Computed values

MgTiCuZn intermetallic in F-43m, #216, (110) plane strained biaxially by +2% / GGA-PBEsol / V/N 15.3 Å³/atom
TlTeS in P1 / rev-vdW-DF2 / V/N 30.6 Å³/atom
KMgBi intermetallic in P4/nmm, #129, P = 4 GPa / GGA-PBEsol / V/N 28.9 Å³/atom
zincblende Sn0.5Ge0.5, (110) plane strained biaxially by -0.75% / mBEEF / V/N 28.5 Å³/atom
TaZr3CN3 in Pmm2, #25 / MS1 / V/N 11.9 Å³/atom
indium aluminum telluride (InAlTe3) in P21/m, #11 / DFT-LDA / V/N 32.8 Å³/atom
CoPdNi2 intermetallic in P4/mmm, #123 / DFT-LDA / V/N 11.2 Å³/atom
hafnium vanadium nitride (Hf2VN3) in Immm, #71 / BEEF-vdW / V/N 11.0 Å³/atom
magnesium tin zinc oxide (MgSnZn3O5) in Imm2, #44 / DFT-LDA / V/N 12.5 Å³/atom
cesium strontium indium iodide (CsSrInI6) in P312, #149 / PET-OMAD-S (machine-learned potential) / V/N 51.2 Å³/atom
Sc3NiCu2 intermetallic in Cmmm, #65, (001) plane strained biaxially by -3% / GGA-PBEsol / V/N 15.6 Å³/atom
lanthanum silver tin germanide (LaAg2SnGe) in I4mm, #107 / PET-OMat-S (machine-learned potential) / V/N 23.1 Å³/atom
PbSi3Ge4 in R3m, -2.25% biaxial strain in the (0001) plane / GGA-PBEsol / V/N 22.8 Å³/atom
Sn3S4Se2 in P3m1 / rVV10 / V/N 24.7 Å³/atom
lanthanum yttrium copper oxide (LaYCu2O4) in P-3m1, #164 / LDA+U / V/N 16.1 Å³/atom
Rb3NbSeTe3 in R3m, #160, (0001) plane strained biaxially by -1.2% / GGA-PBEsol / V/N 39.4 Å³/atom
In2Al3As2Sb3 in R3m / SevenNet-0 (machine-learned potential) / V/N 30.0 Å³/atom
NaIn3P2Te2 in P-4m2, #115, (001) plane strained biaxially by -3% / HSE06 hybrid DFT / V/N 30.3 Å³/atom
Ga6NP2As3 in P3m1, #156 / GFN1-xTB (tight binding) / V/N 21.6 Å³/atom
MnW3V8 in P-4m2 / r2SCAN meta-GGA / V/N 14.0 Å³/atom
GeSSe in I212121, #24 / PET-OMAD-S (machine-learned potential) / V/N 24.9 Å³/atom
rhombohedral Bi in R-3m, -1.6% biaxial strain in the (11-20) plane / mBEEF / V/N 34.0 Å³/atom; vs experiment: unstrained Bi (R-3m): volume 35.38 Å³/atom (diffraction)
silver mercury gallium telluride (AgHg2GaTe4) in I-42m, #121 / GGA-PBEsol / V/N 32.1 Å³/atom
CsNaTe in P-6m2 / AM05 / V/N 43.6 Å³/atom